r²SCAN+rVV10 predicts that rutile MgF2 (P42/mnm) has an energy of formation of -3.87 eV per atom. Experimentally, MgF2 (P42/mnm) has a formation enthalpy of -1101 kJ/mol, or -3.802 eV/atom (298 K).
MS2 gives Sc5Ga3 (P63/mcm) an energy of formation of -0.55 eV per atom. In the lab, Sc5Ga3 (P63/mcm) shows a formation enthalpy of -475 kJ/mol (give or take 0.021, by high-temperature direct synthesis calorimetry).
MS2 gives Bi2Mo3O12 (P21/c, no. 14) an energy of formation of -1.78 eV per atom.
r²SCAN+rVV10 gives Cs2CdSn3Se8 (P212121, no. 19) an energy of formation of -0.79 eV per atom.